## alpha-SeO2
GGA-PBEsol results
lattice constant a: 8.353 Å
lattice constant c: 5.081 Å
measured: a = 8.35, c = 5.05 Å (tetragonal)

## orthorhombic BiTaO4
revPBE+D3 results
lattice constant a: 5.688 Å
lattice constant b: 11.783 Å
lattice constant c: 4.987 Å
measured: a = 5.638, b = 11.773, c = 4.961 Å (diffraction, on the paper's own axes)